Cu2CoSnSe4 (space group C2)
functional: TPSS
volume: 23 Å3/atom
measured: Cu2CoSnSe4 (I-42m): volume 22.72 Å³/atom (diffraction)

ZrHfSi4N8 (space group Pm, no. 6)
functional: GFN1-xTB (tight binding)
remark: doubtful
directional harmonic mean hole mass ⟨1/mh*⟩⁻¹: 3.422 m0

AlInO3 (space group R-3c, no. 167), on the lattice of YAlO3
functional: MACE-MPA-0 (machine-learned potential)
remark: without LO-TO splitting
highest Γ-point phonon frequency: 649 cm⁻¹

fcc tin
functional: r2SCAN
mass density: 7.195 g cm⁻³
mean nearest-neighbor separation: 3.384 angstrom
lattice parameter along the a axis: 4.785 angstrom
minimum nearest-neighbour distance for Sn: 3.384 angstrom
measured: Sn (A5, I41/amd): density 7.3 g/cm³ (298 K)

W4S3Se4Te (space group Cm, no. 8), -0.8% uniaxial strain along [010]
functional: r2SCAN+D3(BJ)
remark: doubtful
CBM effective mass: 0.52 m0

TiTa2HfSi4 (space group Pmmm, no. 47), at 10 GPa
functional: PBEsol
volume: 15 Å3/atom

Ga4YN5 (space group R-3m, no. 166)
functional: PBEsol
CBM effective mass: 0.25 m0

Ti2NbHf2C5 (space group R3m, no. 160), +1.5% biaxial strain in the (0001) plane
functional: PBE
lattice parameter along the a axis: 3.231 angstrom
c lattice constant: 38.50 angstrom
mass density: 8.670 g cm⁻³
mean nearest-neighbor separation: 2.247 angstrom
d_min(C–first shell): 2.222 angstrom
maximum first-shell bond length around carbon: 2.321 angstrom

ScPb2NbO6 (space group Pmm2)
functional: LDA
volume: 13 Å3/atom

NbTi2N3 (space group I4/mmm, no. 139), +1.5% biaxial strain in the (001) plane
functional: r2SCAN
volume: 10 Å3/atom

ZnSnPBi (space group Pmm2, no. 25)
functional: r2SCAN
volume: 28 Å3/atom

body-centered cubic silver phosphate
functional: PBEsol
remark: doubtful: it includes the strain energy of another functional's geometry
formation energy from the elements: -1.0 eV per atom
measured: formation enthalpy -1005 kJ/mol (298 K)